Calculated properties

MnCoAl2 in P4/mmm, (102) surface | DFT (r2SCAN) | ΔE_C* (r2SCAN) 2.518 eV | adsorption energy of CH3 calculated with the r²SCAN functional 0.36 eV | ΔE(C*) − ΔE(CH3*) computed with r2SCAN 2.16 eV
monoclinic Bi7CuSb24Se48 in Cm | r2SCAN+rVV10 | enthalpy of formation -0.28 eV atom⁻¹
CuAlTeSe in Cc, (11-1) surface | DFT (r2SCAN) | surface energy σ 0.44 J/m2
tetragonal Be7Cd8ZnSi16As32 in I-4, (211) facet | DFT (r2SCAN) | surface energy σ 0.76 J/m2
hexagonal Hf3Ru3SiP2 in P-62m | DFT (r2SCAN) | crystal density 11.37 g cm⁻³ | formation energy ΔE_cp relative to the most competing phases -39 meV per atom | E_coh per atom 6.63 eV atom⁻¹ | N(E_F) 0.45 per eV per atom
tetragonal rhodium niobium oxide RhNbO4 in I41md | DFT (r2SCAN) | G 89 GPa | E-modulus 238 GPa
scheelite-type LuVO4, (001) facet | the study of adsorption in HSE06+D4 (starting from r2SCAN's structures) | H* adsorption energy ΔE_ads (hybrid DFT, HSE06+D4) -0.46 eV
tetragonal strontium tin antimonide Sr3Sn4Sb in I4/mcm, (101) facet | r2SCAN+rVV10 (remark: perhaps lowered by a distortion) | surface energy σ 0.69 J/m2
MgCuGa in Amm2 | DFT (r2SCAN) | enthalpy of formation -0.18 eV atom⁻¹
monoclinic copper molybdenum bromide Cu2MoBr6 in C2/m | r2SCAN+rVV10 | G 12 GPa | E-modulus 30 GPa
tetragonal strontium titanium oxide Sr3Ti3O8 in P4/mmm | DFT (r2SCAN) | enthalpy of formation -3.29 eV atom⁻¹
hexagonal vanadium nickel aluminum carbide V64NiAl31C32 in P-6m2 | DFT (r2SCAN) | enthalpy of formation -0.58 eV atom⁻¹
zincblende GaSb | r2SCAN+rVV10 | enthalpy of formation -0.21 eV atom⁻¹ [experiment: formation enthalpy -41.7 kJ/mol, or -0.216 eV/atom (ZnS type, 298 K)]
LiGdS2 in R-3m | DFT (r2SCAN) (remark: the magnetic order is undecided) | largest atom-resolved magnetic moment 6.96 Bohr magnetons | μ_0M_s 0.97 T | ferromagnetic stabilization energy relative to the lowest competing magnetic order -2 meV per magnetic atom
monoclinic palladium boride Pd5B in P21/c, (11-1) facet | RPBE | vacuum work function 4.43 eV
tetragonal magnesium tantalum oxide MgTa2O6 in P42/mnm | hybrid DFT (HSE06) | volume per atom 11.4 Å3/atom [experiment: volume 11.38 Å³/atom (diffraction)]
tetragonal ordered Mg0.6Cd0.4Se in I-4m2 | r2SCAN+rVV10 | crystal density 4.27 g cm⁻³ | formation energy ΔE_cp relative to the most competing phases 14 meV per atom | E_coh per atom 3.31 eV atom⁻¹
rhombohedral molybdenum nitride Mo3N2 in R-3m | r2SCAN+rVV10 | elongation ratio of the Wulff shape 1.04 | flatness of the crystal's equilibrium form 1 | surface area fraction of the dominant form on the equilibrium crystal shape 22 % | surface energy weighted by Wulff facet area fractions 3.15 J/m2 | formation energy of a 5 nm nanoparticle -0.211 eV atom⁻¹ | equilibrium morphology sphericity 0.97
tetragonal MoZnAl2 intermetallic in I4/mmm | DFT (r2SCAN) | volume per atom 14.6 Å3/atom
Fe4AlSi3 in P4/mmm, (113) surface, no spin | DFT (r2SCAN) | vacuum work function 4.56 eV
monoclinic lutetium titanium tantalum oxide LuTiTaO6 in P21/c, (131) facet | DFT (r2SCAN) | surface energy σ 1.23 J/m2
defect chalcopyrite ZnAl2Te4 | HSE06 with spin-orbit coupling where it matters, at 300 K | HSE06 density-of-states hole mass m_dh 0.83 m_e
rhombohedral barium strontium zinc oxide Ba24Sr7ZnO32 in R3m | r2SCAN0 | crystal density 5.78 g cm⁻³ | formation energy ΔE_cp relative to the most competing phases 51 meV per atom
tetragonal Ag2HgSiTe4 in I-42m | hybrid DFT (HSE06) | hole Fermi surface complexity factor (HSE06) 0.7 | HSE06 hole effective mass along the lightest direction 0.47 m_e | HSE06-calculated hole mass m_h along the highest-mass direction 0.49 m_e | min[E_VB1(k) − E_VB2(k)] for the top two valence bands near the VBM (HSE06) 0.06 eV | assured HSE06 complexity factor for holes 0.7 | assured HSE06 hole DOS effective mass 0.36 m_e